First-principles data

* francium potassium niobium oxide FrK₂NbO₄ in #121, (1 0 0) surface, slab thickness = 9.7 Å: HISS computed minimum direct energy gap 4.845 eV
* Al₂GeTe (1 1 0) surface in #122, slab thickness = 19.0 Å: r2SCAN computed minimum direct energy gap 1.168 eV
* rubidium scandium oxide RbScO₂ in #122: HISS computed minimum direct energy gap 5.743 eV, direction-averaged hole mass mh (harmonic mean) 1.841 m_0
* ordered ZrS₁.₇₅Se₀.₂₅ in #8, two-dimensional structure, thickness of 2 layers: HSE06+D3 computed minimum direct energy gap 1.755 eV
* ordered W₀.₅Mo₀.₅S₀.₅Se₁.₅ in #6, two-dimensional structure, 1-layer-thick film: HSE06@PBE computed minimum direct energy gap 1.970 eV
* uranium bismuth oxide UBi₂O₆ in #164, (11-20) surface, slab thickness = 5.8 Å: PBEsol computed minimum direct energy gap 1.390 eV
* m-HfO₂ (1 1 0) surface, slab thickness = 7.2 Å: HSE12 computed minimum direct energy gap 5.839 eV; vs lab value: bulk HfO2 (monoclinic, P21/c): smallest direct gap = 5.61 eV (powder, 300 K, diffuse reflectance)
* PbGe₂Br₆ in #12, two-dimensional structure, 1-layer-thick film: HISS computed minimum direct energy gap 3.860 eV, direction-averaged hole mass mh (harmonic mean) 1.301 m_0
* potassium gold phosphide K₅AuP₂ in #166, (11-20) surface, slab thickness = 8.3 Å: HSE06 computed minimum direct energy gap 0.270 eV
* layered antiperovskite Na₄OI₂ (1 0 0) surface, slab thickness = 6.9 Å: HSE06 computed minimum direct energy gap 3.178 eV
* Rb₂PdF₃Cl (1 1 0) surface in #38, slab thickness = 3.5 Å: HSE06 computed minimum direct energy gap 4.304 eV
* RhTeCl in #12: rVV10 computed minimum direct energy gap 0.656 eV; vs lab value: band gap = 0.7 eV (295 K, transmission EELS excitation onset)
* SrSnTeO₆ (11-20) surface in #149, slab thickness = 10.7 Å: SCAN computed minimum direct energy gap 2.251 eV
* Rb₂MgCl₂I₂ (1 0 0) surface in #139, slab thickness = 10.2 Å: HISS+SOC computed minimum direct energy gap 4.519 eV
* InBr3 in C2/m, sheet, 3 layers: GW (G₀W₀@PBEsol) computed minimum direct energy gap 4.810 eV
* Cu₂HgSiS₃Se (0 1 0) surface in #8, slab thickness = 15.5 Å: HSE12s+SOC computed minimum direct energy gap 1.985 eV